Simulation summary

## CaAuSb (P6_3mc, No. 186)
r2SCAN+rVV10 results
bulk modulus: 54 GPa

## CaPt3BeGe (P-6m2, No. 187)
DFT (r2SCAN) results
volume: 16.6 Å³/atom

## NaSnAs (P6_3mc, No. 186)
DFT (r2SCAN) results
density: 4.25 g/cm³
energy above competing phases: 37 meV/atom
cohesive energy: 2.78 eV/atom

## Sc6Be16Ge7 (Fm-3m, No. 225)
DFT (r2SCAN) results
net moment: 0.00 μB/atom

## Ac2CuTcO6 (P2_1/c, No. 14), element: Tc
PBEsol+U+V (U and V by linear response) results
largest moment of an atom by PBEsol+U+V: 1.68 μB

## La9Ni2As8 (R-3m, No. 166)
DFT (r2SCAN) results
largest atomic moment: 0.42 μB
magnetisation: 0.01 T
size of the spin polarisation at Fermi level: 34 %
lead of parallel spins over the best other order: 0.0 meV per magnetic atom

## Ba2SrMoO6 (C2/m)
TASK results
theoretical excess of the least direct gap over the band gap in TASK: 0.13 eV

## NpPdSb (P6_3mc, No. 186)
DFT-PBE results
density: 11.07 g/cm³
cohesive energy: 4.35 eV/atom
states at Fermi level: 0.27 per eV per atom

## Rb2Tl8S5 (I422)
DFT-PBEsol results
density: 7.40 g/cm³

## LiCu3HfSe4 (P-43m, No. 215)
DFT (r2SCAN) results
volume: 21.6 Å³/atom

## Au3Tl2Te2 (R-3m, No. 166)
r2SCAN+rVV10 results
energy of formation: -0.13 eV/atom

## Rb7Ni2F11 (I4/mmm, No. 139)
r2SCAN+U results
theoretical band gap: 5.15 eV

## KAg2SbS4 (I-42m, No. 121)
DFT (r2SCAN) results
theoretical band gap: 0.75 eV

## VMnP (Pnma, No. 62)
DFT (r2SCAN) results
largest atomic moment: 2.21 μB
magnetisation: 0.00 T
size of the spin polarisation at Fermi level: 0.0 %
lead of parallel spins over the best other order: -71 meV per magnetic atom

## Fe9O10 (P-1, No. 2), element: Fe
PBEsol+U+V results
mean U by linear response: 6.60 eV
mean V to the ligands by linear response: 0.68 eV
d share of the valence-band top by PBEsol+U+V: 29 %

## YNi4Sn (F-43m, No. 216), double counting: following, kelvin: 600
PBEsol+DMFT at 600 K, paramagnetic results
paramagnet's gap by DMFT: 0.0 eV
mass enhancement by DMFT: 1.2
electronic heat capacity coefficient γ by DMFT, per formula unit: 12.6 mJ/(mol K²)
paramagnet's largest lasting local moment along one axis by DMFT: 0.1 μB
largest instantaneous local moment along one axis by DMFT: 0.90 μB

## spinel CoCr2O4 (Fd-3m)
r2SCAN+U results
energy of formation: -2.13 eV/atom
measured: formation enthalpy -1437.5 kJ/mol (298.15 K)

## TlAuCl4 (C2/c, No. 15)
HSE06, on r2SCAN+rVV10's cells results
HSE06 gap's slope with pressure: -202.5 meV per GPa

## Cu3PS4 (I-42m, No. 121)
DFT (r2SCAN) results
volume: 17.2 Å³/atom
measured: Cu3PS4 (Pmn21): volume 17.52 Å³/atom (diffraction)

## Fe4Co3Ga (Im-3m, No. 229)
DFT (r2SCAN) results
density: 8.22 g/cm³
energy above competing phases: 89 meV/atom
cohesive energy: 4.58 eV/atom
states at Fermi level: 0.65 per eV per atom

## NaBF4 (Pmn2_1, No. 31), ion: Na, by: vacancy
the learned potential PET-MAD (on structures that it relaxed and DFT didn't) results
migration barrier for Na by vacancies, by a learned potential: 0.36 eV
migration barrier for Na by vacancies in all three directions, by a learned potential: 0.76 eV

## K3Mg2F7 (I4/mmm, No. 139)
r2SCAN0 results
net moment: 0.00 μB/atom

## Hg3Mn2Se5 (I-4m2, No. 119)
r2SCAN+rVV10 results
theoretical band gap: 0.42 eV

## Mn2Au5 (C2/m, No. 12)
DFT-PBE results
net moment: 0.00 μB/atom

## MgIn5 (P-3m1, No. 164)
DFT (r2SCAN) results
net moment: 0.00 μB/atom

## BiFeO3 (Cmcm, No. 63)
a learned potential, on a structure that the potential relaxed and DFT didn't results
volume by a learned potential, on a structure that it relaxed and DFT didn't: 11.92 Å³ per atom
formation energy by a learned potential, on a structure that it relaxed and DFT didn't: -1.386 eV per atom
energy above rivals by a learned potential, on a structure that it relaxed and DFT didn't: 82 meV per atom
measured: BiFeO3 (R3c): volume 12.48 Å³/atom (diffraction)

## TlMoTe (P6_3/mmc, No. 194)
r2SCAN+rVV10 results
net moment: 0.00 μB/atom

## Cs2(N3)Br (I4/mmm, No. 139)
G0W0 from r2SCAN results
theoretical excess of the least direct gap over the band gap by G0W0, before the exciton: 0.00 eV

## double perovskite LiBa2IO6
DFT-PBE results
theoretical least direct gap: 2.10 eV

## CuMnVO5 (C2/c, No. 15)
DFT (r2SCAN) results
volume: 11.4 Å³/atom

## BaMo6S8 (R-3)
DFT-PBE results
density: 5.36 g/cm³
energy above competing phases: 0 meV/atom
cohesive energy: 5.21 eV/atom
states at Fermi level: 0.87 per eV per atom

## FeNb2O6 (P1, No. 1), element: Li
the filling of voids (a learned potential's choice of filling) results
Li atoms taken up per formula unit: 1